DFT results

| Formula | Symmetry | System | Method | Remark | Result | measured |
|---|---|---|---|---|---|---|
| NaCa3Bi2H | Immm | (100) surface, 9.2 Å film | HISS+SOC | - | calculated VBM–CBM gap 0.35 eV | - |
| (001)-oriented CaNi4Sn6 surface | I-42m, #121 | thickness t = 9.4 Å | HSE | - | workfunction 4.55 eV | - |
| Zn2V3O8 | C2/m, #12 | - | HSE | - | a 10.44 Å; b-axis lattice constant 5.680 Å; lattice parameter c 4.936 Å | - |
| Fe4Pt2Pd3 | C2/m, #12 | - | r²SCAN | - | calculated VBM–CBM gap 0.00 eV | - |
| CuGaBr4 | C2, #5 | - | GW (G0W0 from HSE06) | - | optical transition energy (median) 9.810 eV | - |
| spinel Ni2GeO4 | - | - | r²SCAN0 | - | calculated maximum gap around the Fermi energy 4.996 eV; calculated occupied-unoccupied gap 4.996 eV; largest local magnetic moment (spin contribution) 1.774 Bohr magnetons | ordered moment 2.2 μB (cubic, for Ni, 4.2 K) |
| (10-10)-oriented ScPd6Sn2 surface | P-62m, #189 | thickness t = 19.4 Å | SevenNet-0 (machine-learned potential) | - | γ_surf 1.00 J/m² | - |
| ZrRhAl5 | P4/mmm, #123 | - | GGA-PBEsol | - | incompressibility 121 GPa | - |
| Pd5Cu2Sb | Fmmm, #69 | neutral Sb-on-Cu antisite (Sb(Cu)) (site 1 of 2), simulation box of 32 atoms | r²SCAN | - | mean radial shift ⟨Δr⟩ of the defect's first neighbours (negative if inward) 0.061 Å; max. displacement of host atoms 0.114 Å | - |
| MgCd6Se3Te4 | R3m, #160 | neutral missing Te atom (v(Te)) (site 2 of 4), simulation box of 42 atoms | HSE | - | calculated maximum gap around the Fermi energy 1.354 eV; calculated occupied-unoccupied gap 1.354 eV | - |
| TaNb | R-3m, #166 | - | HSE | - | vL (polycrystal) 4.822 km s⁻¹; transverse elastic wave velocity in the polycrystal 2.299 km s⁻¹; elastic-constant Debye temperature TD 291.5 K | TaNb (alloy, Im-3m): Debye temperature 239 K (calorimetric, T³ term of normal-state heat capacity) |
| (11-20)-oriented CaAlSiH surface | P3m1, #156 | thickness t = 8.2 Å | HSE12 | - | electron affinity χ 3.31 eV | - |
| Hf3Ir2PdZnIn2 | Amm2, #38 | - | PET-MAD-S 1.6 (machine-learned potential) | - | ΔEf -0.71 eV/atom | - |
| MoMnF5 | C2/c, #15 | neutral missing Mn atom (v(Mn)), simulation box of 28 atoms | r²SCAN | - | calculated maximum gap around the Fermi energy 1.479 eV; calculated occupied-unoccupied gap 0.000 eV | - |
| Zr2Pt3Si4 | P2_1/c, #14 | neutral Si-on-Pt antisite (Si(Pt)) (7-fold site), simulation box of 36 atoms | GGA-PBEsol | - | mean density of states in a window of roughly ±0.4 eV centred on EF 0.348 states/eV per atom | - |
| ZnTe | P6422 | - | HSE | - | calculated maximum gap around the Fermi energy 1.291 eV; calculated occupied-unoccupied gap 1.291 eV | ZnTe (zincblende, F-43m): band gap 2.3 eV |
| (010)-oriented Zn5S3Se2 surface | Imm2, #44 | thickness t = 9.7 Å | HLE16 | - | IP 7.38 eV | - |
| La2FeGa10 | Fmmm, #69 | Si dopant on a Ga site (Si(Ga)) (site 2 of 4), 1 of 20 replaced | GGA-PBEsol | not the ground state | a 6.014 Å; b-axis lattice constant 6.045 Å; lattice parameter c 26.50 Å; doped-site bond distance d_avg, averaged over the 5 nearest neighbours 2.518 Å; ΔV_atom/V_atom -0.336 % | - |
| AlSiTe | R-3m, #166 | - | r²SCAN+rVV10 | - | cell volume per atom 27.1 Å3/atom | - |
| (11-20)-oriented La2RuAlO6 surface | R-3, #148 | thickness t = 8.3 Å | r²SCAN | - | electron affinity χ 3.89 eV | - |
| InSnBi | F-43m, #216 | Tl dopant on an In site (Tl(In)), 1 of 8 replaced | HSE | doubtful: it includes the strain energy of another functional's geometry | energy of substitution -0.12 eV | - |
| HfNiAuAl | P-3m1, #164 | neutral missing Al atom (v(Al)) (next to 6 Ni), supercell size: 32 atoms, reference: pure elements | GGA-PBEsol | - | energy of formation 3.61 eV | - |
| ZnIn2Se2S2 | Cmm2, #35 | - | vdW-DF | - | ΔEf -0.73 eV/atom | - |
| Cs4RuO4 | I4/m, #87 | - | MACE-MPA-0 (machine-learned potential) | not the ground state | incompressibility 20 GPa | - |
| (11-20)-oriented KBiSe2 surface | R3m, #160 | thickness t = 4.2 Å | HSE | - | IP 5.08 eV | - |
| MnFe8Pd3 | Pmmm, #47 | - | HSEsol | - | magnetic moment 2.48 μB per atom | - |
| Ni2AuIn2 | P4/mbm, #127 | - | BEEF-vdW | - | mean density of states in a window of roughly ±0.2 eV centred on EF 0.510 states/eV per atom | - |
| VWSn | I4/mmm | (110) surface, 6.7 Å film | WC | doubtful: it includes the strain energy of another functional's geometry | γ_surf 2.07 J/m² | - |
| Ru | R-3m | (0001) surface, 4.3 Å film | EAM (force field) | - | γ_surf 2.90 J/m² | - |
| Au5Zn4Al | P4/mmm, #123 | Ni dopant on a Zn site (Ni(Zn)) (next to 1 Al, 8 Au and 5 Zn), 1 of 16 replaced | r²SCAN | - | mean density of states in a window of roughly ±0.4 eV centred on EF 0.242 states/eV per atom | - |
| Ti6IrGe2 | P-62m, #189 | neutral Ge-on-Ti antisite (Ge(Ti)) (14-fold site), simulation box of 27 atoms | r²SCAN | - | mean density of states in a window of roughly ±0.4 eV centred on EF 0.866 states/eV per atom | - |
| (010)-oriented LaPdAuSn2 surface | P2_1/m, #11 | thickness t = 9.2 Å | r²SCAN+D3(BJ)-ATM | - | workfunction 4.14 eV | - |